At the HSE06 hybrid DFT level, tetragonal K₂MnCl₄Br₂ (I4/mmm) shows a largest spin moment on one atom of 3.126 μB.
At the PET-OMat-S (machine-learned potential) level, orthorhombic MnCoSi ((001)-plane biaxial strain: +3%) shows a volume of 12.4 Å³/atom. Measurements on unstrained MnCoSi (Pnma) find a volume of 12.27 Å³/atom (diffraction).
At the DFT (PBEsol) level, orthorhombic MgHg₄SeTe₄ (Imm2) shows a volume of 32.8 Å³/atom.
According to r2SCAN meta-GGA, monoclinic Pb₂MgCdSn₂Se₆ (C2) ((010)-plane biaxial strain: -0.5%) has a calculated smallest direct gap of 0.623 eV.
According to WC, rhombohedral PdAu (R3̄m) (remark: doubtful: the k-mesh, or the interpolation on it, may be too coarse) has a density of states within about 0.4 eV of the Fermi level of 0.914 states/eV per atom.
According to DFT (PBEsol), tetragonal CoPtRh₃Al₃ (P4mm) has a formation energy of -0.66 eV/atom.
At the SevenNet-l3i5 (machine-learned potential) level, rhombohedral CrBiTe₂ (R3̄m) shows a shear modulus (Hill average) of 6.40 GPa, a Young's modulus (Hill average) of 18.35 GPa, an elastic constant C11 of 51.32 GPa, an elastic constant C12 of 36.19 GPa, an elastic constant C13 of 33.15 GPa and an elastic constant C33 of 134.3 GPa.
According to PET-OMAD-S (machine-learned potential), hexagonal NbSiC₂ (P6₃mc) has a formation energy of 0.11 eV/atom.
According to DFT (PBEsol), trigonal Ta₂WMoCo₈ (P3m1) has a density of states within about 0.4 eV of the Fermi level of 1.483 states/eV per atom, a spin polarisation near the Fermi level of -2.29 %, a shear modulus (Hill average) of 126.6 GPa, a Young's modulus (Hill average) of 331.3 GPa, an elastic constant C11 of 498.4 GPa and an elastic constant C12 of 192.4 GPa.
At the rMS-RPBEl level, cubic TaNbNiAl (F4̄3m) shows a density of states within about 0.2 eV of the Fermi level of 1.423 states/eV per atom and a mean Fermi velocity of 2.166 10⁵ m/s.
At the PBEsol+D3(BJ) level, 3R-Lu₂CCl₂ (P = 1 GPa) shows a calculated smallest direct gap of 0.938 eV.
At the rVV10 level, triclinic C₁₀H₆S₂ (P1̄) (P = 1 GPa) shows a volume of 10.5 Å³/atom. When C10H6S2 (P-1) at ambient pressure is measured, the volume is 11.80 Å³/atom (298 K, diffraction).
According to rev-vdW-DF2, AgCoCl3 (Cmc21) has a volume of 23.3 Å³/atom.
At the DFT-LDA level, HfZrZn2Ga4 (I4/mmm) shows a density of states within about 0.2 eV of the Fermi level of 0.279 states/eV per atom.
At the PBEsol+U level, cubic U₃ReO₁₂ (Im3̄m) (remark: doubtful) shows a density of states within about 0.4 eV of the Fermi level of 0.291 states/eV per atom and a spin polarisation near the Fermi level of 69.81 %.
At the r2SCAN meta-GGA level, trigonal Cu₅Al₃ (P3m1) (remark: without LO-TO splitting) shows a highest zone-center phonon frequency of 349 cm-1.
At the SG4 level, trigonal RbGaBiH (P3m1) shows a bulk modulus of 23 GPa.
At the HSE06+D3 level, rhombohedral LiAg₂PCl₆ (R3) shows a volume of 33.1 Å³/atom.
According to DFT (PBEsol), MnRhCoGe (F-43m) (-2% uniaxial strain along [111]) has a net magnetic moment of 1.25 μB/atom. When MnRhCoGe (LiMgPdSn-type (Y-type) cubic Heusler, F-43m) is measured, the saturation moment per atom is 1.225 μB (5 K, vibrating sample magnetometry up to 50 kOe).
According to DFT (PBEsol), rhombohedral Sc₂Ti₂Ir₃ (R3̄m) has a volume of 17.1 Å³/atom.
According to DFT (PBEsol), Y2NiPdAs2 (Pmc21) (-0.8% uniaxial strain along [010]) has a volume of 18.5 Å³/atom.
At the rMS-RPBEl level, orthorhombic Re₅Ag₃ (Cmm2) shows a density of states within about 0.2 eV of the Fermi level of 0.759 states/eV per atom.
At the r2SCAN meta-GGA level, orthorhombic Mo₂W₂PdPt₇ (Pmm2) ((001)-plane biaxial strain: +1.5%) shows a lattice constant a of 2.806 Å, a lattice constant b of 4.022 Å, a lattice constant c of 16.43 Å, a density of 18.19 g/cm³, a mean distance to the nearest neighbour of 2.717 Å and a shortest distance from Pt to its first shell of neighbours of 2.690 Å.
At the HSE06 hybrid DFT level, In2MoO6 (I-42m) shows a formation energy of -1.72 eV/atom.